Task: estimate the PET-OMat-S (machine-learned potential) result for Ga3BNAs3 (space group Cm).
Answer: average volume per atom 18.2 Å³/atom

Q: What does rVV10 give for a free-standing 2D crystal of silicon monotelluride (space group P-3m1) (4 layers)?
A: The electronic DOS in a window of about ±0.2 eV centered on the Fermi energy is 0.124 states/eV per atom.

Q: What does MACE-MPA-0 (machine-learned potential) give for Pb6S2TeSe3 (space group Cm)?
A: The shear modulus (VRH average) is 21.06 GPa, the Hill-averaged Young's modulus is 54.01 GPa, the frequency of the highest optical mode at Γ in the computed cell is 219.9 cm⁻¹, the ΔE_mix vs. P-3m1 Pb3STe2 and P-3m1 Pb3SSe2 is 6.230 meV per atom, the ν (Hill average) is 0.282 and the isotropic aggregate VP is 3.006 km/s.

Q: What does PBEsol give for a film, in (10-10) orientation, of TiTl2LiCl6 (about 12 Å thick (on the ordered crystal's own axes), with F for the outermost Cl) (remark: doubtful: the result may have an error that comes from the set-up or the analysis)?
A: The maximum site-projected spin moment is 0.664 Bohr magnetons.

Task: estimate the r²SCAN+D3(BJ) result for a free-standing 2D crystal of Pt2TaSSe5 (space group Cm) (2 layers).
Answer: electronic DOS in a window of about ±0.2 eV centered on the Fermi energy 0.442 states/eV per atom

Q: What does PBEsol give for iron dinitride (space group Pnnm)?
A: The bulk elastic modulus is 321 GPa.
In experiments on it, the bulk modulus is 344 GPa (powder X-ray diffraction in a diamond anvil cell).

Q: What does PET-OMAD-S (machine-learned potential) give for Mo4W3HfN8 (space group Pm)?
A: The bulk elastic modulus is 332 GPa.

Task: estimate the HSE06 result for the (0001) surface of Ni2Rh7 (space group P-31m) (12.8 Å film) (remark: doubtful: it includes the strain energy of another functional's geometry).
Answer: surface energy γ 1.41 J m⁻²